First-principles data

compound  expt.  method  theoretical E$_g$ [eV]
rocksalt germanium monotelluride  GeTe (distorted rock salt, R3m): band gap 0.6 eV  hybrid DFT (HSE06)  0.45